DFT results

At the r2SCAN+D4 level, perfluoropentacene (C22F14) shows a K_0 of 15 GPa.

At the r2SCAN's bands fitted to HSE06's (with spin-orbit coupling) level, chalcopyrite zinc germanium arsenide shows an E_CBM − E_VBM of the bands used (HSE06+SOC) of 0.96 eV.

According to DFT-r2SCAN, CaHg5In2(101) surface (space group I4/mmm) (remark: perhaps lowered by a distortion) has a surface formation energy of 0.4 J/m².

According to DFT-r2SCAN, PaHfCo2(100) surface (space group P2_1/m) (spin-unpolarized) has a vacuum work function of 3.2 eV.

According to DFT-r2SCAN, the (111) surface of Mg2C (space group Fm-3m) has a surface formation energy of 1.0 J/m².

At the DFT-r2SCAN level, Cu2SiSe3 (space group Cc) shows a r2SCAN-BTE phonon thermal conductivity at 300 K, maximised over all directions of 3.84 W m⁻¹ K⁻¹.

At the DFT-HSE06 level, CsAs3O8 (space group C2/c) shows a calculated min. direct gap of 4.65 eV, a density of 4.55 g/cm^3 and a formation energy with respect to competing phases of -47 meV atom⁻¹.

According to r2SCAN+rVV10, the (20-1) surface of Pt7Cu5 (space group C2/m) has a vacuum work function of 5.2 eV.

According to HSE06, with a core hole and no reference, orthorhombic strontium cerate has an average O 1s binding energy (HSE06, core hole) of 525.68 eV.

According to HSEsol, barium squarate (BaC4O4) (space group I4/mcm) has an atomic volume of 14 Å^3/atom. Experiment gives it a volume of 13.94 Å³/atom (diffraction).

According to DFT-r2SCAN, Zn2AsI (space group I-42d) has a K_0 of 40 GPa.

At the Boltzmann transport at a constant relaxation time (r2SCAN's bands fitted to HSE06's, with spin-orbit coupling) level, CaIr2P2 (space group P3_221) (temperature: 600, bands: hse06, doping: 19) shows a S (p = 10¹⁹ cm⁻³, T = 600 K, constant τ) of 492 μV K⁻¹, a conductivity mass of holes (p = 10¹⁹ cm⁻³, T = 600 K) of 1.39 m0, a Fermi surface complexity factor at a hole concentration of 10¹⁹ cm⁻³ and 600 K of 2.5, a p-type power factor maximised over carrier concentration at 600 K for a 10 fs scattering time of 29.7 μW/(cm K²), a best-axis power factor S²σ at optimal hole doping at 600 K for a relaxation time of 10 fs of 56.3 μW/(cm K²) and a p-type PF_best/PF_worst at 600 K and the optimal doping for the best axis of 3.5.

According to r2SCAN+rVV10, YAg (space group Pm-3m) has a magnetic moment of 0.0 μ_B/atom.

According to DFT-r2SCAN, Er4CdS2(130) surface (space group Cmcm) has a vacuum work function of 3.3 eV.

At the r2SCAN+D4 level, Ge2Te (space group Cmcm) shows an enthalpy of formation of 0.0 eV per atom.

At the Boltzmann equation in the hybrid HSE06, with Sn's mass set to 28.1 level, SnPN3 (space group P2_1) (temperature: 300, mass of: Sn, mass: 28.1) shows a κ_C/(κ_P + κ_C) at T = 300 K (phonon BTE, HSE06, mass substitution on one element) of 0.85 %, a 4ph share of the total scattering rate of heat-carrying phonons at 300 K (HSE06 phonon BTE, mass substitution on one element) of 9.3 %, a κ_L-weighted median phonon MFP at 300 K (HSE06 BTE, one element's atomic mass modified) of 136.6 nm, an a-axis lattice thermal conductivity at 300 K (BTE, HSE06, atomic mass of one element modified) of 19.51 W m⁻¹ K⁻¹, a BTE-calculated LTC along the b axis at 300 K using the HSE06 hybrid functional with one element assigned a different mass of 24.32 W m⁻¹ K⁻¹ and a HSE06 phonon thermal conductivity in the c direction at 300 K from the Boltzmann transport equation with the mass of one atomic species changed of 19.73 W m⁻¹ K⁻¹.

According to r2SCAN+rVV10, CuPtSbS3 (space group P2_12_12_1) has an atomic volume of 19 Å^3/atom.

At the DFT-r2SCAN level, UMoC2 (space group Pnma) shows an atomic volume of 13 Å^3/atom. Measurements on it find a volume of 12.54 Å³/atom (diffraction).

According to r2SCAN+U, IrV3O9 (space group C2/c) has an enthalpy of formation of -2.0 eV per atom.

According to r2SCAN+U, nickel orthosilicate spinel has a Λ_50 (r2SCAN+U phonon BTE, 300 K) of 124.0 nm, a four-phonon contribution to the total scattering rate of heat-carrying phonons at 300 K (BTE, r2SCAN+U) of 3.0 % and a r2SCAN+U isotope effect P = κ_pure/κ_nat − 1 on the lattice thermal conductivity at 300 K of 2.7 %.

According to DFT-r2SCAN, Ca5Sb2Te2 (space group Cmce) has a magnetic moment of 0.0 μ_B/atom.

According to r2SCAN, from the elastic constants, CuPdS2 (space group Pmna) has a polycrystalline longitudinal sound velocity of 4.67 km/s, a polycrystalline transverse sound velocity of 1.67 km/s and a Debye temperature (T_D) derived from the elastic tensor of 178 K.

According to PBEsol with the coupling to phonons, TaGe (space group P2_13) has an electronic specific heat coefficient γ of 2.00 mJ/(mol K²).

At the DFT-r2SCAN level, La2SbO(110) surface (space group P4/nmm) shows a surface formation energy of 0.8 J/m².